Computed values

Rb2SrZn2S4 (C2/m) by PBEsol → modulus of rigidity (Hill average) 16.79 GPa, isotropic Young's modulus in the Voigt–Reuss–Hill (VRH) scheme 41.82 GPa, Poisson's ratio (Hill) 0.245, longitudinal wave velocity of the polycrystalline aggregate 3.662 km/s, aggregate shear-wave velocity V_S 2.128 km/s
triclinic C8H26Al2N4 (P-1, #2), (001) plane strained biaxially by -1% by r2SCAN+D3(BJ) → harmonic average of the effective mass of holes over crystal directions 2.878 mₑ, energy difference ΔE with respect to the unstrained lattice 0.073 meV atom⁻¹, mean biaxial stress (tension positive) -0.250 GPa
rhombohedral potassium hexafluoroosmate(V) (R-3, #148) by LDA → formation energy -2.27 eV/atom
Mn4NiAl5 (P4/mmm), -1% biaxial strain in the (100) plane by PBEsol → net magnetization 0.86 μ_B/atom; vs experiment: unstrained Ni0.2Mn0.8Al (alloy, Pm-3m): saturation moment per atom 0.62 μB (4 K, vibrating sample magnetometry)
tetragonal ZrY2O2 (I4/mmm, #139), using the La2ZrO2 cell parameters by HSE06 → calculated band-gap energy 0.00 eV
monoclinic MoFeY2CSi2 (Cm, #8) by PET-OMat-S (machine-learned potential) → lowest ω_opt(Γ) (< 0 if imaginary) 139.6 1/cm
orthorhombic lithium ruthenate (Immm, #71) by HSE06 → net magnetization 0.33 μ_B/atom
rhombohedral KLaSeTe (R3m, #160) by WC → harmonic average of the effective mass of holes over crystal directions 0.569 mₑ
hexagonal TaSrB4 (P6/mmm, #191) by r2SCAN → atomic volume 11.1 Å³/atom
monoclinic PtMo3S7Te (Pm, #6), +2.4% axial strain along [100] at fixed cross-section by GFN1-xTB (tight binding) (remark: doubtful: it relaxed to a cell whose proportions differ from the given one's by over 8%) → calculated band-gap energy 0.15 eV
orthorhombic vanadium monotelluride (Cmcm, #63), (001) plane strained biaxially by +1% by PBEsol+U → maximum site-projected spin moment 2.452 μ_B
monoclinic ordered Hf0.5Ti0.5S0.5SeTe0.5 (Pm, #6), +6.75% [001]/[010] shear strain by MS2 (remark: doubtful: the cells may differ in a second way, such as a distortion that only some of them made, so their differences needn't come from the stated change) → D(E) averaged from about 0.2 eV below to about 0.2 eV above E_F 0.091 states/eV per atom
tetragonal manganese molybdate (P4/nbm, #125) by PET-OMat-S (machine-learned potential) (remark: not the ground state; without LO-TO splitting) → highest optical phonon frequency at Γ 772 1/cm; vs experiment: MnMoO4 (C2/m): highest zone-centre phonon 944 cm⁻¹ (powder, Raman spectroscopy)
BaTiAs2O8 (P-3) by r2SCAN+rVV10 → calculated band-gap energy 3.35 eV
orthorhombic Ge2N2O (Cmc2_1, #36), under uniaxial strain of -1.5% in the [100] direction by mBJ → calculated direct gap E_g,dir 4.896 eV
tetragonal Ru3V2Y (P4/mmm, #123) by PBEsol → atomic volume 15.1 Å³/atom